Computed values

In experiments on GeO2 (P3121), the volume is 13.53 Å³/atom (diffraction). Calculations on alpha-quartz GeO2 (P3_121) with LDA yield an atomic volume of 12.9 Å^3/atom. Calculations on RbAg3Fe4F12 (Pm) with PBE+U yield an atomic volume of 14.1 Å^3/atom. With PET-OMat-S (machine-learned potential), we obtain for CsSrI3 (P1) an atomic volume of 55.2 Å^3/atom. As measured, YAs (Fm-3m) has a volume of 24.21 Å³/atom (diffraction). Calculations on rock-salt YAs (Fm-3m) with MACE-MPA-0 (machine-learned potential) yield an atomic volume of 24.9 Å^3/atom. With MACE-MPA-0 (machine-learned potential), we obtain for HfTiV2O8 (C222) an atomic volume of 12.3 Å^3/atom. Calculations on Zr5TiN6 (Pmmm) (-2% biaxial strain in the (001) plane) with PBEsol yield an atomic volume of 11.1 Å^3/atom. With PBE, we obtain for Fe3Co2Ni (Cmmm) (+1.5% isotropic strain within the (010) plane) an atomic volume of 11.7 Å^3/atom. With MACE-MPA-0 (machine-learned potential), we obtain for Na2TaNbO6 (Amm2) (+2.4% uniaxial deformation along [010]) an atomic volume of 13.0 Å^3/atom. With PBEsol, we obtain for LaYB6C6 (R3m) (-1% isotropic strain within the (0001) plane) an atomic volume of 9.6 Å^3/atom. Calculations on Sn2GeGa5 (P3m1) with r2SCAN (remark: doubtful: two programs disagree under PBEsol) yield an atomic volume of 24.0 Å^3/atom. Calculations on SiGe (P6_3/mmc) with rSCAN yield an atomic volume of 17.9 Å^3/atom. Calculations on B2NSb (R3m) with r2SCAN yield an atomic volume of 12.2 Å^3/atom.